We ran rVV10 on tetragonal BaMn$_{2}$P$_{2}$ in I4/mmm and found that its Mn spin moment is 1.47 Bohr magnetons. In experiments on it, the ordered moment is 4.2 μB (ThCr2Si2-type tetragonal, powder, for Mn, neutron diffraction). We ran SCAN on rutile MnF2 in P42/mnm and found that its Mn spin moment is 4.21 Bohr magnetons. Measurements on MnF2 (P42/mnm) find an ordered moment of 5 μB (rutile, for Mn). We ran RPBE on trigonal Mn$_{2}$ZnAs$_{2}$ in P$\bar{3}$m1 and found that its Mn spin moment is 3.39 Bohr magnetons. When triclinic K$_{2}$Mn(SO$_{4}$)$_{2}$·2H$_{2}$O in P$\bar{1}$ is calculated with r²SCAN+D3 (remark: D3 may have made this false), the Mn spin moment is 4.25 Bohr magnetons. When triclinic La$_{4}$Cu$_{6}$MnS$_{10}$ in P$\bar{1}$ is calculated with rVV10, the Mn spin moment is 4.16 Bohr magnetons. When hexagonal MnPtGa is calculated with SCAN, the Mn spin moment is 4.01 Bohr magnetons. We ran DFT (PBEsol) on LiMnPO4 in Pnma and found that its Mn spin moment is 4.06 Bohr magnetons. Experiment gives LiMnPO4 (Pnma) an ordered moment of 4.29 μB (olivine, for Mn). When alpha-MnMoO$_{4}$ is calculated with vdW-DF2, the Mn spin moment is 4.00 Bohr magnetons. When α-MnAs in P6$_{3}$/mmc is calculated with vdW-DF3-opt2, the Mn spin moment is 2.53 Bohr magnetons and the As spin moment is 0.09 Bohr magnetons. In the lab, it shows an ordered moment of 3.3 μB (for Mn, 4 K, neutron diffraction) and an ordered moment of 0.23 μB (NiAs type, for As, magnitude only, polarized neutron diffraction). When L21 Ru$_{2}$MnGe is calculated with DFT (r2SCAN), the Mn spin moment is 3.40 Bohr magnetons. In the lab, it shows an ordered moment of 3.8 μB (for Mn, neutron diffraction). We ran r²SCAN0 on D8₈ Mn$_{5}$Si$_{3}$ and found that its Mn spin moment is 4.16 Bohr magnetons. When it is measured, the ordered moment is 2.3 μB (for Mn, the largest of the sites' moments). When orthorhombic BaMnF$_{4}$ in Cmc2$_{1}$ is calculated with r²SCANh, the Mn spin moment is 4.20 Bohr magnetons. Measurements on it find an ordered moment of 4.8 μB (for Mn, neutron diffraction). When CdI2-type MnI$_{2}$ (structure optimized with r2SCAN+rVV10+U) is calculated with PBEsol with its own U and V, the Mn spin moment is 4.66 Bohr magnetons. In the lab, it shows an ordered moment of 4.6 μB (CdI2 type, for Mn, helimagnetic phase). When zincblende MnS is calculated with optB86b-vdW, the Mn spin moment is 3.78 Bohr magnetons. Measurements on it find an ordered moment of 5 μB (β, zinc blende, for Mn). We ran HSEsol on Pd2MnSn in Fm-3m and found that its Mn spin moment is 4.37 Bohr magnetons. When it is measured, the ordered moment is 4.2 μB (for Mn). We ran r²SCAN+D3 on tetragonal Mn$_{2}$B in I4/mcm and found that its Mn spin moment is 2.56 Bohr magnetons and its B spin moment is 0.01 Bohr magnetons.